Computed values

1. Ba2OFCl [Cmme]: SevenNet-l3i5 (machine-learned potential) volume 27.0 Å³ per atom
2. LiAg₃Cl₂Br₂ [P4mm, no. 99], -1% strain applied along the [100] axis: GFN1-xTB (tight binding) calculated band gap 1.48 eV
3. ordered In₀.₇₅Al₀.₂₅Sb₀.₇₅As₀.₂₅ [Pmmm, no. 47]: PET-MAD-S 1.6 (machine-learned potential) bulk modulus 56 GPa
4. ScNbO₄ [P4̄m2, no. 115], under 15 GPa pressure: DFT-PBE change in volume -7.382 %
5. 4H-Si [P63/mmc], +3% biaxial strain in the (11-20) plane: DFT-PBEsol (remark: doubtful: the gap is so narrow that the bands may be inverted) electron effective mass 0.35 electron masses; vs observed: unstrained Si (phase not stated): electron mass 0.19 m_e (smallest effective mass)
6. ZrTiN [Pmn2₁, no. 31]: DFT-PBE density of states within about 0.2 eV of the Fermi level 0.509 states/eV per atom
7. KNa₂PS₄ [I4̄2m, no. 121]: DFT-PBEsol lowest optical phonon at the zone centre (negative if imaginary) 63.55 cm⁻¹
8. ordered Sn₀.₅Ge₀.₅ [P6₃mc, no. 186], ε_biax = +2.4% in the (112̄0) plane: GFN1-xTB (tight binding) volume 29.0 Å³ per atom
9. RuCoNi₂Si₈ [P2/m, no. 10]: WC density of states within about 0.4 eV of the Fermi level 0.293 states/eV per atom
10. HfTi3O8 [P2/m]: hybrid DFT (HSE06) calculated smallest direct gap 3.668 eV
11. ordered Mg₀.₂₅Cd₀.₇₅Se [Amm2, no. 38]: MACE-MPA-0+D3(BJ) (machine-learned potential) volume 28.2 Å³ per atom
12. wurtzite CuI [P6₃mc, no. 186]: DFT-PBE (remark: without LO-TO splitting) highest zone-center phonon 137 cm⁻¹; vs observed: CuI (zinc blende (gamma), F-43m): highest zone-centre phonon 133.3 cm⁻¹ (single crystal, 10 K, first-order Raman scattering)